Formula	Symmetry	Case	Theory	Remark	Result	measured
Ti3Mo2	-	(0001) film, about 9 Å thick ({111} on the underlying cubic axes), with V for the outermost Ti	DFT (r2SCAN)	doubtful	density of states N(E) averaged over approximately EF ± 0.2 eV 0.641 states/eV per atom; spin polarization ratio near the Fermi energy 10.15 %; largest local spin magnetic moment μ_spin 2.062 μ_B	-
Ga2AlAs3	No. 5	(100) surface, slab thickness = 6.0 Å	DFT-PBEsol	-	surface energy γ 0.81 J/m2	-
Zr5TaN6	No. 6	S substitutional on N (next to 1 Ta and 5 Zr), 1 out of 12	hybrid DFT (HSE06)	-	energy of substitution 2.50 eV	-
HfFeRhAl	F-43m	(110) surface, 6.5 Å film	hybrid DFT (HSE06)	-	density of states N(E) averaged over approximately EF ± 0.2 eV 0.349 states/eV per atom; spin polarization ratio near the Fermi energy 7.45 %; largest local spin magnetic moment μ_spin 2.614 μ_B	-
BaPdO3	No. 186	(10-10) surface, slab thickness = 4.9 Å	HISS	doubtful: it includes the strain energy of another functional's geometry	surface energy γ 0.53 J/m2	-
Fe2Co3Pd2	No. 12	-	DFT-PBEsol	-	average distance between Pd and its 12 nearest neighbours 2.592 Å	-
SrAu3Sn3	No. 59	(001) surface, slab thickness = 9.5 Å	SOGGA	doubtful: it includes the strain energy of another functional's geometry	surface energy γ 0.67 J/m2	-
RhCo	No. 141	-	EV93	-	computed energy band gap 0.00 eV	-
MgLu2TiO6	No. 148	(11-20) surface, slab thickness = 10.9 Å	hybrid DFT (HSE06)	-	surface energy γ 1.11 J/m2	-
GaAlNAs	No. 31	(100) surface, slab thickness = 13.9 Å	DFT (r2SCAN)	-	CBM depth below vacuum 4.07 eV	-
ordered Sn0.3Ge0.1Si0.6	No. 160	Al substitutional on Sn (site 2 of 3), 1 out of 12	r²SCAN+rVV10	-	energy of substitution -0.10 eV	-
ScHf2Rh4Zn	No. 166	Al substitutional on Zn, 1 out of 4	rev-vdW-DF2	-	density of states N(E) averaged over approximately EF ± 0.4 eV 0.597 states/eV per atom	-
In4GaAlAs6	No. 21	Cd substitutional on In (site 1 of 2), 1 out of 8	DFT-PBEsol	doubtful: it relaxed to a cell whose proportions differ from the given one's by over 8%	energy of substitution 0.75 eV	-
Ba2PoMnO6	No. 225	(110) surface, slab thickness = 11.6 Å	r²SCAN+rVV10	not the ground state	magnetization M 0.30 μB/atom	-
Li3AlGa2O6	No. 12	neutral antisite Al on the Ga sublattice, vs. pure elements, 36 atoms/cell	hybrid DFT (HSE06)	doubtful: it includes the strain energy of another functional's geometry	ΔEf -3.10 eV	-
Y2I3	No. 12	-	r²SCAN+D3(BJ)-ATM	-	computed largest spacing between adjacent energy levels near the Fermi level 0.662 eV; computed E_gap (HOMO-LUMO) 0.662 eV	-
SnWO5	No. 5	In substitutional on Sn, 1 out of 4	hybrid DFT (HSE06)	doubtful: it includes the strain energy of another functional's geometry	energy of substitution 1.91 eV	-
Cd2SSe	I212121	neutral S vacancy (site 1 of 2), 32-atom cell	DFT-PBEsol	-	computed largest spacing between adjacent energy levels near the Fermi level 1.298 eV; computed E_gap (HOMO-LUMO) 1.298 eV	-
MgCdZn5O7	No. 160	neutral O vacancy (site 2 of 7), supercell size: 42 atoms	r²SCAN+D3(BJ)-ATM	-	computed largest spacing between adjacent energy levels near the Fermi level 0.945 eV; computed E_gap (HOMO-LUMO) 0.945 eV	-
Ag2HgGeSe3Te	No. 8	(010) surface, slab thickness = 12.6 Å	MS0	doubtful: it includes the strain energy of another functional's geometry	surface energy γ 0.24 J/m2	-
NiAg2CuO4	No. 10	neutral Ni vacancy, vs. pure elements, 32 atoms/cell	hybrid DFT (HSE06)	doubtful: it includes the strain energy of another functional's geometry	ΔEf 5.91 eV	-
gamma-gallium selenide	-	-	M08-HX	-	computed largest spacing between adjacent energy levels near the Fermi level 3.888 eV; computed E_gap (HOMO-LUMO) 3.888 eV	band gap 2.1 eV (Photoluminescence)
HfTiGe2O8	No. 3	neutral H interstitial defect, vs. pure elements, 24 atoms/cell	DFT-PBEsol	-	ΔEf 0.78 eV	-
caesium hexachloroosmate	No. 225	(111) surface, slab thickness = 11.7 Å	DFT (r2SCAN)	-	average nearest-neighbour interatomic distance 2.628 Å; slab thickness between the outermost nuclei 8.761 Å; minimum atomic pair distance r_min 2.343 Å	-